formula & space group & experiment & method & volume per atom [A^3/atom] \\
\hline
RbPbPdF6 & Imma & - & r²SCAN & 18 \\
CaSc$_{2}$S$_{3}$ & P$\bar{3}$m1, #164 & - & r²SCAN & 19 \\
Fe$_{2}$CrAl & P4/mmm, #123 & - & r²SCAN & 12 \\
B$_{5}$H$_{9}$ & I4mm, #107 & volume 9.85 Å³/atom (diffraction) & r²SCAN+rVV10 & 9 \\
CaMg$_{10}$Ag$_{2}$ & Fmmm, #69 & - & r²SCAN & 23 \\
YAu$_{2}$Ga$_{2}$ & I4/mmm, #139 & - & r²SCAN & 20 \\
tvalchrelidzeite (Hg$_{3}$SbAsS$_{3}$) & - & volume 24.74 Å³/atom (diffraction) & r²SCAN+rVV10 & 25 \\
Tb2O3 & C2/m & volume 14.19 Å³/atom (diffraction) & r²SCAN & 14 \\
Na$_{2}$ErYS$_{4}$ & P2/m, #10 & - & r²SCAN & 22 \\
CaPd$_{2}$In$_{4}$ & Pnma, #62 & - & r²SCAN & 22 \\
K$_{7}$SrBi$_{2}$B$_{15}$O$_{30}$ & R32, #155 & volume 14.09 Å³/atom (296 K, diffraction) & r²SCAN & 14 \\
Rb$_{2}$PbP$_{2}$S$_{6}$ & R$\bar{3}$m, #166 & - & r²SCAN+rVV10 & 28 \\